Simulation summary

r2SCAN gives SnSi2Ge3 [No. 119] (remark: without LO-TO splitting) a highest optical phonon frequency at Γ of 391 cm⁻¹.
PBE predicts that Hg2AsF [No. 187] (-0.75% biaxial strain in the (0001) plane) has a cell volume per atom of 24.3 A^3/atom.
PBE predicts that CaFe2S4 [I41/amd] (at 3 GPa) (remark: doubtful: the average over energy may be far from the value at the Fermi level itself, and can even change the other way) has an electronic DOS in a window of about ±0.4 eV centered on the Fermi energy of 0.574 states/eV per atom.
PET-OMAD-S (machine-learned potential) gives Zr2Ti3N5 [No. 12] (-0.75% biaxial strain in the (001) plane) a strain-induced change in total energy of 1.751 meV per atom and an average in-plane stress (σxx + σyy)/2 (tensile > 0) of -3.652 GPa.
SevenNet-l3i5 (machine-learned potential) gives CdIn2HfO6 [P-6m2] a single-crystal elastic constant C44 of 38.25 GPa and a Poisson's ratio (Voigt–Reuss–Hill average) of 0.430.
LDA predicts that Ge3Sn [No. 115] (-2% biaxial strain in the (100) plane) has a cell volume per atom of 24.7 A^3/atom.
r2SCAN gives Sn2TiGeS4Se4 [No. 5] a mean distance between the titanium site and the 4 closest atoms of 2.338 Å.
PBEsol predicts that Mn5Co4Ni [No. 123] has a unit-cell parameter a of 2.826 Å, a c of 14.09 Å, a mass density of 8.396 g/cm^3 and an average nearest-neighbor distance of 2.442 Å.
PBEsol predicts that Ruddlesden-Popper strontium orthostannate [No. 139] (+2% biaxial strain in the (001) plane) has a cell volume per atom of 15.2 A^3/atom.
HSE06 predicts that a free-standing 2D crystal of chromium sulfide bromide (CrSBr) has an E_vac − E_CBM of 5.32 eV.
PET-OMat-S (machine-learned potential) gives fluorite-type purple plague (+1.6% uniaxial strain along [001], other dimensions held) a strain-induced change in total energy of 0.719 meV per atom and a uniaxial stress σ (positive in tension) of 0.752 GPa.
PBE predicts that Cs2MoNaF6 [Fm-3m] (remark: doubtful) has an electron effective mass m* of 7.51 m_0.
LDA predicts that natisite-type Li2TiGeO5 (at 15 GPa) has an orientationally averaged effective hole mass (harmonic average) of 1.321 m_0.
GW (G₀W₀@LDA) gives SrGaSiH [No. 156] a computed Eg (direct) of 1.536 eV.
PET-OMat-S (machine-learned potential) gives LiAg2H6 [No. 150] a ΔHf of 0.26 eV atom⁻¹.
PBE predicts that Fe3CoB4 [Pm] (+2% uniaxial strain along [001]) has a unit-cell parameter a of 3.955 Å, a cell length b of 2.946 Å, a c of 5.476 Å, a mass density of 7.020 g/cm^3, an average nearest-neighbor distance of 1.956 Å and a distance from boron to the closest atom in its first coordination shell of 1.788 Å.
MACE-MPA-0 (machine-learned potential) predicts that Hf3Sn3N8 [No. 166] has a bulk modulus of 161 GPa.
PBE predicts that Y2CoSb2 [No. 194] has a unit-cell parameter a of 4.442 Å and a c of 14.20 Å.
PBEsol predicts that silver copper sulfide (AgCuS) [No. 63] (-2.4% uniaxial strain along [100]) has a cell volume per atom of 17.6 A^3/atom. Measurements on unstrained AgCuS (Cmcm) find a volume of 18.00 Å³/atom (diffraction).
PBEsol predicts that Sc3AlO6 [R3] (remark: doubtful) has an electron effective mass m* of 2.52 m_0.
PBEsol predicts that FeCoNi2 [No. 225] (remark: without LO-TO splitting) has a highest optical phonon frequency at Γ of 224 cm⁻¹.
RPBE predicts that InGa2Al3N6 [No. 156] has an orientationally averaged effective hole mass (harmonic average) of 0.755 m_0.
PBE gives Ca2ZnF6 [Immm] (remark: doubtful: it includes the strain energy of another functional's geometry) a ΔHf of -3.30 eV atom⁻¹.
GFN1-xTB (tight binding) predicts that a free-standing 2D crystal of zirconium diselenide (ZrSe2) (+1.2% uniaxial strain along a shortest lattice vector) (remark: without LO-TO splitting) has a highest optical phonon frequency at Γ of 205 cm⁻¹.